Calculated properties

HfSnS4, two-dimensional crystal by PBEsol => electron affinity 6.33 eV
CdSnI2Br2 (C2/m) by rev-vdW-DF2 => density 5.040 g/cm³, mean distance to the nearest neighbour 2.922 Å, lattice constant a 13.63 Å, lattice constant b 4.239 Å, lattice constant c 7.449 Å, β of the conventional cell 99.27 °
fcc Al, O_i^×, 27 atoms/cell by PBE => largest shift of a host atom 0.135 Å
Ga6PAs3Sb2 (P1), neutral Ga vacancy (next to 1 As, 2 P and 1 Sb), 24-atom cell, from the pure elements by PBE (remark: doubtful) => formation energy 2.61 eV
AgTlSe(010) slab (Pnma), 6.9 Å slab by PET-MAD-S 1.6 (machine-learned potential) => surface energy 0.29 J/m2
Si5C(100) slab (I-4m2), H-terminated 3.6 Å slab by PBE => ionization energy 4.35 eV
α-cristobalite SiO2(100) slab, 10.2 Å slab by rigid-ion Morse (force field) => surface energy 2.15 J/m2; vs experiment: SiO2 (phase not stated): mean surface energy = 0.287 J/m²
CdZn3O4 (Amm2) by PBEsol => computed band gap 0.28 eV; vs experiment: CdZn3O4 (alloy, P63mc): band gap = 2.46 eV (film, near-band-edge luminescence)
SnSSe (P3m1) by PBE+D3(BJ) => mean electron effective mass 0.32 m_e
PtPdGe2 (Pmn21), O_i^×, 32 atoms per supercell, pure elements as reference by r2SCAN (remark: doubtful: it includes the strain energy of another functional's geometry) => formation energy 0.58 eV
NaLiTaNbO6 (R3) by SevenNet-0 (machine-learned potential) => shear modulus (Hill average) 31.53 GPa, Young's modulus (Hill average) 82.15 GPa, elastic constant C11 168.1 GPa, elastic constant C12 84.32 GPa, elastic constant C13 23.44 GPa, elastic constant C33 86.88 GPa
CuV2O6 (P-1), neutral O vacancy (site 3 of 3), 36-atom cell by PBEsol => largest spin moment on one atom 0.369 μB